DFT results

Calculations on trigonal Nb2MgPb3O9 in P-3m1 with MACE-MPA-0 (machine-learned potential) yield an energy of formation of -2.2 eV per atom.
Calculations on a two-dimensional structure of monoclinic ordered Sb2S1.5Te1.5 in Cm (2-layer stack) with MACE-MPA-0+D3(BJ) (machine-learned potential) yield a cleavage energy of 0.5 J/m².
With PBE, we obtain for a two-dimensional structure of ordered AsSbBr1.5Cl1.5I3 (remark: doubtful) an ionization potential of 6.8 eV.
In the lab, SnCdLi2S4 (Pmn21) shows a band gap of 3.26 eV (powder, diffuse reflectance). With HSE06@PBE, we obtain for wurtz-stannite SnCdLi2S4 a theoretical widest gap near the Fermi level of 2.877 eV and a theoretical gap between filled and empty levels of 2.877 eV.
Calculations on a (11-20) slab of rhombohedral PdFe in R-3m (5.3 Å thin film) with PBEsol yield a mean distance to the nearest neighbour of 2.487 Å, a distance between the film's outermost nuclei of 4.027 Å and a shortest distance between two atoms of 2.408 Å.
Calculations on a (100) slab of tetragonal ordered Hf0.5Ti0.5O2 in I-4m2 (5.8 Å thin film) with PBEsol+U yield a surface energy of 1.0 J/m².
Calculations on monoclinic GaAlSc4N6 in C2/m with WC (remark: doubtful: it includes the strain energy of another functional's geometry) yield an energy of formation of -1.6 eV per atom.
Calculations on aluminum on the silicon site (AlSi) (site 2 of 3) in trigonal ordered Ge1.5Si1.5C in P3m1 (site fraction 1/12) with PBEsol yield a density of states within about 0.4 eV of the Fermi level of 0.216 states/eV per atom.
Calculations on a (100) slab of monoclinic NbAlO4 in C2/m (11.7 Å thin film) with PBE yield an electron affinity of 4.3 eV.
Calculations on monoclinic Zn6SSe5 in Cm with PET-OMAD-S (machine-learned potential) yield a volume of 22 Å³ per atom.
With PBEsol, we obtain for SnGeTi2O8 in P3 (remark: doubtful) a hole mass (harmonic mean over directions) of 3.390 m_e.
With revPBE+D3(BJ), we obtain for a neutral missing arsenic atom (VAs) in rhombohedral ordered AlAs0.5Sb0.5 in R3m (28-atom supercell) (remark: doubtful: the moment doesn't fit the electron count, so bands are partly filled on this k-mesh) a net spin moment of the cell of 0.629 μB and a largest spin moment on one atom of 0.149 μB.
With AM05, we obtain for a neutral missing gallium atom (VGa) (site 2 of 3) in orthorhombic Al2Ga5Sb7 in Imm2 (28-atom supercell) (remark: doubtful) a net spin moment of the cell of 0.222 μB and a largest spin moment on one atom of 0.038 μB.
Calculations on the (110) surface of AuIn4 in Ccce (5.7 Å film) with PBEsol (remark: doubtful: it includes the strain energy of another functional's geometry) yield a surface energy of 0.6 J/m².
Calculations on the (101) surface of TaP4 in P4/mmm (5.4 Å film) with PBEsol yield a work function of 4.7 eV.
With PBEsol, we obtain for the (11-20) surface of Hf4C3N in R-3m (8.2 Å film) a work function of 3.7 eV.